{"formula": "wurtzite AlN", "sg": "P63mc", "case": "(11-20) surface, 6.3 Å film", "xc": "PET-OMAD-S (machine-learned potential)", "surface formation energy [J m⁻²]": 2.34}
{"formula": "ordered Ge0.5SiSn0.5C", "sg": "P3m1", "case": "B substituting for C (site 4 of 4), substituted fraction x = 1/12", "xc": "PBE", "density of electronic states g(E) within roughly 0.4 eV on either side of the Fermi level [states/eV per atom]": 0.068}
{"formula": "Nb2CN", "sg": "Pm", "case": "P substituting for C (site 1 of 3), substituted fraction x = 1/6", "xc": "LAK", "remark": "doubtful: it includes the strain energy of another functional's geometry", "substitution energy [eV]": 1.36}
{"formula": "Zr2CN(10-10) slab", "sg": "R-3m", "case": "3.8 Å thick film", "xc": "PET-OMat-S (machine-learned potential)", "surface formation energy [J m⁻²]": 2.37}
{"formula": "titanium disulfide", "case": "P substituting for S in a sheet, substituted fraction x = 1/24", "xc": "PBE", "cell length a [Å]": 3.403, "thickness between the outermost atoms [Å]": 2.920, "mean distance between the dopant and its 3 nearest neighbours [Å]": 2.433, "relative change in area per atom [%]": -0.515}
{"formula": "ordered GaTe0.5Se0.5", "sg": "P-3m1", "case": "2D slab, 1L nanosheet", "xc": "PBE+D3(BJ)", "remark": "doubtful", "ionization energy [eV]": 5.05}
{"formula": "Ga2Al3As3Sb2", "sg": "Cm", "case": "Si substituting for Al (site 2 of 3), 1 in 9", "xc": "PBEsol", "cell length a [Å]": 7.224, "lattice constant b [Å]": 4.167, "unit cell dimension c [Å]": 16.95, "mean distance between the dopant and its 4 nearest neighbours [Å]": 2.461, "relative change in volume per atom [%]": 0.035}
{"formula": "Ge2SbAlTe5", "sg": "P3m1", "case": "Bi substituting for Te (next to 6 Ge), 1 in 20", "xc": "revPBE", "remark": "doubtful: it includes the strain energy of another functional's geometry", "substitution energy [eV]": 1.07}
{"formula": "ordered PdGe0.5Si0.5(010) slab", "sg": "Pmc21", "case": "18.8 Å thick film", "xc": "PBE", "electron work function [eV]": 4.30}
{"formula": "YSc2N3", "sg": "Immm", "xc": "PET-OMat-S (machine-learned potential)", "heat of formation [eV/atom]": -1.86}
{"formula": "Zr2SnPtS8", "sg": "C2/m", "xc": "PET-MAD-S 1.6 (machine-learned potential)", "heat of formation [eV/atom]": -1.10}
{"formula": "LiGaO2", "sg": "Pna21", "xc": "MACE-MPA-0+D3(BJ) (machine-learned potential)", "V/N [Å³/atom]": 10.9, "experiment": "volume = 10.75 Å³/atom (diffraction)"}
{"formula": "ordered ZnS0.5Se0.5", "sg": "P-4m2", "case": "neutral Se vacancy, vs. pure elements, 32 atoms/cell", "xc": "LDA", "remark": "doubtful: it includes the strain energy of another functional's geometry", "formation energy E_f [eV]": 3.80}
{"formula": "molybdenum mononitride(11-20) slab", "sg": "P63/mmc", "case": "5.7 Å thick film", "xc": "PET-MAD-S 1.6 (machine-learned potential)", "surface formation energy [J m⁻²]": 2.34}
{"formula": "TaFe3", "sg": "Fm-3m", "xc": "PBE", "direction-averaged Drude plasma frequency [eV]": 3.794, "directionally averaged resistivity–mean free path product [10⁻¹⁶ Ω m²]": 15.84, "enthalpy of mixing ΔH_mix with respect to pure Im-3m tantalum and Im-3m iron [meV/atom]": -115.5, "ν_VRH": 0.326, "longitudinal wave velocity of the polycrystalline aggregate [km s⁻¹]": 5.360, "shear sound speed (polycrystalline) [km s⁻¹]": 2.721}
{"formula": "PtIn2", "sg": "Fm-3m", "case": "Ir substituting for Pt, substituted fraction x = 1/8", "xc": "PBEsol", "substitution energy [eV]": 0.95}
{"formula": "ordered Sn0.5Ge0.5S0.5Se1.5", "case": "Al substituting for Ge in a sheet, 25% Al doping", "xc": "r2SCAN", "remark": "doubtful", "cell spin magnetic moment [Bohr magnetons]": 0.327, "largest on-site spin moment [Bohr magnetons]": 0.031}
{"formula": "NbWS3Se", "sg": "Pmm2", "xc": "PBE+D3(BJ)", "computed band gap [eV]": 0.00}
{"formula": "Ti2SiGe", "sg": "C2/m", "xc": "PBE", "V/N [Å³/atom]": 15.5}
{"formula": "HfSiC2", "sg": "R3m", "case": "Sb substituting for Si, 1 in every 7, with +2.25% equibiaxial strain parallel to (0001) in the ordered crystal's frame", "xc": "r2SCAN", "largest on-site spin moment [Bohr magnetons]": 0.058}
{"formula": "aurostibite (gold diantimonide)", "case": "Ga substituting for Au, substituted fraction x = 1/8", "xc": "PBEsol", "density of electronic states g(E) within roughly 0.4 eV on either side of the Fermi level [states/eV per atom]": 0.374}
{"formula": "ordered InP0.5As0.5(11-20) slab", "sg": "R3m", "case": "4.3 Å thick film", "xc": "PBE+D3(BJ)", "ionization energy [eV]": 5.28}
{"formula": "NiAs-type chromium monotelluride", "xc": "PBEsol", "heat of formation [eV/atom]": 0.06}
{"formula": "MoSi3C4(11-20) slab", "sg": "P3m1", "case": "4.7 Å thick film", "xc": "PBE", "surface formation energy [J m⁻²]": 2.25}